Calculated properties

Compound; Symmetry; System; Method; Remark; Magnetic moment per atom [μ_B/atom]; experiment
Fe₂CoNiB₂; Fmm2; biaxial ε∥ = +0.75%, (001) plane; DFT (LDA); doubtful; 0.6; -
Na2CdVF7; Imma; -; PBE+U; -; 0.2; -
LaCeBr₆; P6̄; uniaxial strain ∥ [0001]: +3%, transverse dimensions constant; PBE+D3; -; 0.1; -
Na₂VCS; P6̄m2; -; DFT (r2SCAN); -; 0.3; -
PbRuO₃; Pm3̄m; -; WC; doubtful; 0.3; -
LiLa2RuO6; P21/c; -1.5% biaxial strain in the (010) plane; DFT (PBE); -; 0.3; -
Mn2Co4GeSb; R-3m; -3% biaxial strain in the (0001) plane, other dimensions held; DFT (PBEsol); -; 1.3; -
MnFe₂Ni₉; P4/mmm; biaxial ε∥ = +1.5%, (110) plane; revPBE; -; 1.2; -
V₃Mn₃Sn₂; P6̄m2; -; SCAN; doubtful; 0.6; -
LiNiO2; C2/m; +4.5% biaxial strain in the (100) plane, other dimensions held; DFT (PBE); -; 0.2; -
MnFeCo₃Pd₃; P4mm; biaxial ε∥ = +1.6%, (001) plane; RPBE; -; 1.6; -
LaMnSi₂; Cmcm; biaxial ε∥ = -2%, (100) plane; SCAN; -; 0.5; LaMnSi2 (Cmcm): net moment 0.45 μB/atom (extrapolated to infinite field, at 4.2 K, by magnetic measurements, on a polycrystal)